Calculated properties

PBEsol+SOC gives LiRuY2 [Fm-3m, cubic] a volume per atom of 20.2 Å^3/atom.
RPBE gives Na2LiS3 [Amm2, orthorhombic] (+2% biaxial strain parallel to (001)) a hole conductivity effective mass (directional harmonic mean) of 0.932 m0.
CHGNet 0.3.0 (machine-learned potential) predicts that BaSrZnO3 [Imm2, orthorhombic] has a volume per atom of 16.8 Å^3/atom.
PBE predicts that Al4PAsSb2 [Pm] (on the lattice of Ga4PAsSb2) has an average nearest-neighbor distance ⟨d_NN⟩ of 2.492 Å and an average nearest-neighbor distance at the 4-coordinate Al site of 2.569 Å.
PBE gives Ti3Ir3GeSi2 [P-62m, hexagonal] (under an applied pressure of 12 GPa) a density of electronic states g(E) within roughly 0.2 eV on either side of the Fermi level of 0.656 states/eV per atom.
SevenNet-l3i5 (machine-learned potential) predicts that Pd2NiSi6 [Immm] (remark: without LO-TO splitting) has an ω_max(Γ) of 336 1/cm.
HSE06@PBE gives a two-dimensional crystal of Bi2Sb4Te9 (in-plane ε_xx = ε_yy = -1%) a theoretical band gap of 1.20 eV.
LDA gives CsCdI2Br [Pmmm] a theoretical band gap of 1.15 eV.
SevenNet-0 (machine-learned potential) predicts that Ga5Al2PAs6 [R3m, rhombohedral] has a C44 of 26.36 GPa, a Poisson's ratio (Voigt–Reuss–Hill average) of 0.303, an estimated Vickers hardness (empirical correlation) of 4.404 GPa, a longitudinal sound speed in the polycrystalline material of 4.783 km s⁻¹, a polycrystalline transverse sound velocity of 2.544 km s⁻¹ and a Debye characteristic temperature from elastic data of 296.6 K.
GLLB-SC predicts that B5AlN6 [R3, rhombohedral] has a theoretical lowest direct band-gap energy E_dir of 8.323 eV.
PBEsol gives MgZnZr2O6 [Cm, monoclinic] (remark: doubtful) a hole conductivity effective mass (directional harmonic mean) of 4.537 m0.
PBEsol gives ScNi5 [P6/mmm, hexagonal] a volume per atom of 12.3 Å^3/atom. Measurements on it find a volume of 12.34 Å³/atom (diffraction).
PBEsol gives B1 LiH (-2% biaxial strain parallel to (111)) a volume per atom of 7.5 Å^3/atom. Measurements on unstrained LiH (Fm-3m) find a volume of 8.16 Å³/atom (diffraction).
PBE+U gives Eu2Y2Rh9Ge5 [R-3m, rhombohedral] a formation energy from the elements of -0.79 eV atom⁻¹.
PBE+D3(BJ) predicts that a two-dimensional crystal of In2PBr (remark: doubtful: the k-points may have missed a band edge, or a crossing of bands) has a valence band maximum below the vacuum level of 5.56 eV.
PET-OMat-S (machine-learned potential) gives Al6N5As [P3m1, trigonal] (remark: without LO-TO splitting) an ω_max(Γ) of 811 1/cm.
r2SCAN+rVV10 predicts that demicheleite-(Br) (BiSBr) (+1.2% strain applied along the [010] axis) has a hole conductivity effective mass (directional harmonic mean) of 1.071 m0, an elastic strain energy of 0.660 meV per atom and a tension-positive uniaxial stress of 0.634 GPa.
PBE gives Cu2PbTiO4 [I-4m2] a volume per atom of 13.2 Å^3/atom.
r2SCAN predicts that In6PAs5 [P3m1, trigonal] (+2.4% biaxial strain parallel to (0001)) has an a-axis lattice constant of 4.399 Å, a c-axis length of 20.75 Å, a density of 5.227 g/cm^3, an average nearest-neighbor distance ⟨d_NN⟩ of 2.635 Å, a shortest bond length from P to its first coordination sphere of 2.567 Å and a maximum first-shell bond length around phosphorus of 2.647 Å.
LDA gives Li5AuCl6 [C2/m] a volume per atom of 16.8 Å^3/atom.
LDA gives rock-salt NaF (under an applied pressure of 9 GPa) a volume per atom of 10.3 Å^3/atom. Experimentally, NaF (Fm-3m) at ambient pressure has a volume of 12.44 Å³/atom (303 K, diffraction).
GFN1-xTB (tight binding) predicts that GeSi9 [R3m, rhombohedral] has an electron effective mass of 0.34 m0.
MACE-MPA-0 (machine-learned potential) predicts that Zr2GaBiTe2 [P-4m2, tetragonal] (remark: without LO-TO splitting) has an ω_max(Γ) of 174 1/cm.
r2SCAN gives BaSrTi2O6 [Amm2] (+2.4% biaxial strain in the (001) plane) a volume per atom of 12.9 Å^3/atom.
PBEsol predicts that GaAlSe3 [Cm, monoclinic] has an electron effective mass of 0.18 m0.
r2SCAN predicts that KLaSiS4 [P21/m, monoclinic] has an a-axis lattice constant of 6.611 Å, a unit-cell parameter b of 6.616 Å, a c-axis length of 8.710 Å, a density of 3.049 g/cm^3, an average nearest-neighbor distance ⟨d_NN⟩ of 2.391 Å and a β angle of the conventional unit cell of 107.1 degrees. In experiments on KLaSiS4 (monoclinic), the density is 3.127 g/cm³ (single crystal, from X-ray cell).
PET-OMat-S (machine-learned potential) gives NiCuGe2 [Pnnm, orthorhombic] a frequency of the lowest Γ-point optical mode (negative values denote imaginary frequencies) of 54.07 1/cm.
rVV10 predicts that WSn3Se8 [P-3m1, trigonal] has a formation energy from the elements of -0.22 eV atom⁻¹.
LDA predicts that HfNb3C2N2 [P-6m2, hexagonal] (with the lattice vectors of TiNb3C2N2) has a theoretical band gap of 0.00 eV.
PBE gives rock-salt ZrC a volume per atom of 13.0 Å^3/atom. Experimentally, it has a volume of 12.98 Å³/atom (298 K, diffraction).
PBEsol gives Zn6S5Te [P3m1, trigonal] a formation energy from the elements of -0.70 eV atom⁻¹.
WC gives CuGaO2 [R3m, rhombohedral] a formation energy from the elements of -1.09 eV atom⁻¹.